Calculated properties

DD-r²SCANH gives MgZnCd2Te4 (magnesium zinc cadmium telluride) [Cm, no. 8] (+1.5% biaxial strain in the (010) plane) a calculated direct gap Eg,dir of 2.151 eV.
DFT-HSE06 predicts that beta-ZnMoO4 (+3% uniaxial strain along [001], other dimensions held) has a calculated direct gap Eg,dir of 3.771 eV, a strain energy of 8.192 meV atom⁻¹ and a uniaxial stress (+ tensile, − compressive) of 7.733 GPa. In the lab, unstrained ZnMoO4 (P2/c) shows a band gap of 3.17 eV (powder, diffuse reflectance).
DFT-HSE06 predicts that NaTaO3 [Cmmm] has a calculated direct gap Eg,dir of 4.444 eV. When NaTaO3 (perovskite, Pnma) is measured, the band gap is 4.0 eV (powder, solid-state synthesis at 850 °C).
TASK predicts that RbInS2 (rubidium indium sulfide) [I4/mcm, no. 140] (on the lattice of KInS2) has a calculated direct gap Eg,dir of 3.690 eV.
PBE0 gives anticotunnite Li2O (-2.4% biaxial strain in the (001) plane) a calculated direct gap Eg,dir of 8.541 eV.
TASK predicts that Ba2ZrSnO6 (barium zirconium tin oxide) [Fm-3m, no. 225] (at 2 GPa) has a calculated direct gap Eg,dir of 5.624 eV. In experiments on BaZr0.5Sn0.5O3 (alloy, Pm-3m) at ambient pressure, the band gap is 4.2 eV (UV-vis diffuse reflectance at room temperature).
DFT-PBEsol gives CaMg2CdO4 (calcium magnesium cadmium oxide) [Cmmm, no. 65] (-1.5% biaxial strain in the (001) plane) a calculated direct gap Eg,dir of 2.961 eV.
sX-LDA gives In2Ga3AlSb6 [P3m1] (remark: doubtful: the gap is so narrow that the bands may be crossed or inverted) a calculated direct gap Eg,dir of 0.055 eV.
DFT-r2SCAN predicts that Ba2SrS3 (barium strontium sulfide) [Immm, no. 71] has a calculated direct gap Eg,dir of 2.785 eV.
DFT-PBEsol gives MgCdZnWO6 [R3] a calculated direct gap Eg,dir of 2.912 eV.
TM gives Pb3SnO6 (lead tin oxide) [R-3, no. 148] (+2% uniaxial strain along [11-20], other dimensions held) a calculated direct gap Eg,dir of 1.484 eV.
r²SCAN+rVV10 predicts that SrPb2O2I2 [C2/m, no. 12] (+1% biaxial strain in the (001) plane) has a calculated direct gap Eg,dir of 2.879 eV.
DD-PBE0 gives Y2Sc3In2N7 (yttrium scandium indium nitride) [R3m, no. 160] (-4.5% biaxial strain in the (0001) plane, other dimensions held) a calculated direct gap Eg,dir of 1.659 eV.
HSE06+D3 gives Xe [P6_3/mmc, no. 194] (at 4.5 GPa) a calculated direct gap Eg,dir of 7.728 eV. Experimentally, Xe (Fm-3m) at ambient pressure has an optical gap of 8.36 eV (n=1 exciton in VUV absorption).
revM06 gives Na2YKI5Br [P1, no. 1] a calculated direct gap Eg,dir of 6.275 eV.
HSE03 predicts that MgCu2In2S5 [Cm] (+4.5% biaxial strain in the (010) plane, other dimensions held) has a calculated direct gap Eg,dir of 0.829 eV, a strain energy of 35.69 meV atom⁻¹ and an avg. in-plane stress (+ = tension) of 4.980 GPa.
HISS predicts that wurtzite CdS [P63mc] has a calculated direct gap Eg,dir of 2.701 eV. Experiment gives CdS (P63mc) a band gap of 2.53 eV (298 K).
DFT-PBEsol gives ordered GaP0.25As0.75 [P-4m2, no. 115] a calculated direct gap Eg,dir of 0.729 eV. In the lab, GaP0.25As0.75 (alloy, F-43m) shows a band gap of 1.72 eV (film, photoluminescence).
DFT-HSE06 predicts that Tl2ZrF6 (thallium zirconium fluoride) [P-3m1, no. 164] (+2% biaxial strain in the (0001) plane) has a calculated direct gap Eg,dir of 6.342 eV.
AM05 predicts that gamma-P3N5 [Imm2, no. 44] (-2% uniaxial strain along [100]) has a calculated direct gap Eg,dir of 3.315 eV.
DFT-HSE06 gives HgPbS2 (mercury lead sulfide) [P-4m2, no. 115] a calculated direct gap Eg,dir of 1.646 eV.
DD-r²SCANH predicts that PbZn3SeTe3 [Pmm2, no. 25] has a calculated direct gap Eg,dir of 2.404 eV.
HSEsol gives Hf2TaIrO8 (hafnium tantalum iridium oxide) [Cmm2, no. 35] a calculated direct gap Eg,dir of 2.392 eV.
DFT (LDA) gives PtSBr2 [P2_1/m, no. 11] (-1% biaxial strain in the (100) plane) a calculated direct gap Eg,dir of 1.157 eV.